Computed values

B1 BaTe, (001) in-plane biaxial strain of -1.5% by PET-MAD-S 1.6+D3(BJ) (machine-learned potential) → atomic volume 41.7 Å^3/atom; vs measured: unstrained BaTe (Fm-3m): volume 42.62 Å³/atom (diffraction)
In3GaAlSb5 (No. 8) by PBE0 → atomic volume 32.4 Å^3/atom